{"compound": "Mg6SeTe5", "space_group": "R3", "system": "+1% (10-10) biaxial strain", "method": "DFT-HSE06", "V/N [A^3/atom]": 33}
{"compound": "In2BP3", "space_group": "I-4m2", "system": "-2.4% biaxial strain in the (001) plane", "method": "rev-vdW-DF2", "V/N [A^3/atom]": 20}
{"compound": "AuV", "space_group": "P4/nmm", "system": "under 16 GPa pressure", "method": "DFT-HSE06", "V/N [A^3/atom]": 14}
{"compound": "CuF6Pt", "space_group": "R-3", "lab value": "CuF6Pt (P-1): volume = 12.28 Å³/atom (diffraction)", "method": "SevenNet-0 (machine-learned potential)", "V/N [A^3/atom]": 13}
{"compound": "Mo3Rh2Co", "space_group": "P-6m2", "method": "DFT (LDA)", "V/N [A^3/atom]": 14}
{"compound": "Ba", "space_group": "Im-3m", "system": "+3% biaxial strain in the (001) plane", "lab value": "unstrained Ba (Im-3m): volume = 63.44 Å³/atom (300 K, diffraction)", "method": "DFT-HSE06", "V/N [A^3/atom]": 69}
{"compound": "gray tin (elemental tin)", "lab value": "volume = 34.19 Å³/atom (diffraction)", "method": "rSCAN", "V/N [A^3/atom]": 35}
{"compound": "ClCuK2", "space_group": "Cmcm", "method": "DFT-PBEsol", "V/N [A^3/atom]": 32}
{"compound": "NbV2Si", "space_group": "Ama2", "method": "DFT-PBEsol", "V/N [A^3/atom]": 14}
{"compound": "In5P4Sb", "space_group": "Imm2", "system": "-3.6% (100) biaxial strain", "method": "MACE-MPA-0 (machine-learned potential)", "V/N [A^3/atom]": 27}
{"compound": "Ti2Ag", "space_group": "I4/mmm", "method": "LAK", "V/N [A^3/atom]": 18}
{"compound": "Fe2Mn2Ni", "space_group": "I4mm", "system": "uniaxially strained by +0.5% along [001]", "method": "DFT-HSE06", "V/N [A^3/atom]": 14}
{"compound": "Sr2Sb2O2S3", "space_group": "C2/m", "system": "+2.4% biaxial strain in the (001) plane", "method": "r2SCAN+rVV10", "V/N [A^3/atom]": 22}
{"compound": "Ag3CuIn2", "space_group": "Pm", "method": "HISS", "V/N [A^3/atom]": 18}
{"compound": "Ge2PtSr", "space_group": "R-3m", "method": "DFT-PBEsol", "V/N [A^3/atom]": 21}
{"compound": "Ca6Se8Zr", "space_group": "Fm-3m", "system": "under 4 GPa pressure", "method": "DFT (LDA)", "V/N [A^3/atom]": 24}
{"compound": "rock salt titanium(IV) carbide", "space_group": "Fm-3m", "system": "uniaxially strained by +2% along [111]", "lab value": "unstrained TiC (Fm-3m): volume = 10.13 Å³/atom (diffraction)", "method": "TM", "V/N [A^3/atom]": 10}
{"compound": "zinc blende indium mononitride", "lab value": "InN (P63mc): volume = 15.39 Å³/atom (diffraction)", "method": "mBEEF", "V/N [A^3/atom]": 16}
{"compound": "B2PSb", "space_group": "C2/m", "method": "DFT-HSE06", "V/N [A^3/atom]": 13}
{"compound": "O4Ra3Sr", "space_group": "Cmmm", "method": "optB86b-vdW", "V/N [A^3/atom]": 22}
{"compound": "O2Sc6SiSn", "space_group": "Fm-3m", "method": "DFT (LDA)", "V/N [A^3/atom]": 16}
{"compound": "BaSr2Al4O9", "space_group": "R-3m", "method": "DFT-PBEsol", "V/N [A^3/atom]": 11}
{"compound": "FLi2O2Rh", "space_group": "P-3m1", "method": "r2SCAN+D3(BJ)", "V/N [A^3/atom]": 9}
{"compound": "MoPt2", "space_group": "Immm", "system": "uniaxially strained by -3% along [010]", "lab value": "unstrained MoPt2 (Immm): volume = 14.77 Å³/atom (diffraction)", "method": "OFR2", "V/N [A^3/atom]": 15}
{"compound": "wurtzite cadmium monoxide", "space_group": "P63mc", "lab value": "CdO (Fm-3m): volume = 12.95 Å³/atom (diffraction)", "method": "PET-OMAD-S (machine-learned potential)", "V/N [A^3/atom]": 16}
{"compound": "L12 CrPd3", "space_group": "Pm-3m", "method": "SCAN+rVV10", "remark": "not the ground state", "V/N [A^3/atom]": 14}
{"compound": "Cr5N2NiPt2", "space_group": "I4/mmm", "method": "DFT-PBEsol", "remark": "doubtful", "V/N [A^3/atom]": 11}
{"compound": "BeO4Zn3", "space_group": "I-42m", "system": "under 5 GPa pressure", "method": "r2SCAN+D3(BJ)-ATM", "V/N [A^3/atom]": 10}
{"compound": "CdMg3SeTe3", "space_group": "R3m", "system": "at 2 GPa", "method": "revPBE0", "V/N [A^3/atom]": 31}
{"compound": "Hg2InRbSe4", "space_group": "I222", "method": "vdW-DF3-opt2", "V/N [A^3/atom]": 32}
{"compound": "BeCuGaSe3", "space_group": "Cm", "method": "DFT-r2SCAN", "V/N [A^3/atom]": 20}
{"compound": "Au2Se3Si", "space_group": "Cc", "method": "DFT (LDA)", "V/N [A^3/atom]": 22}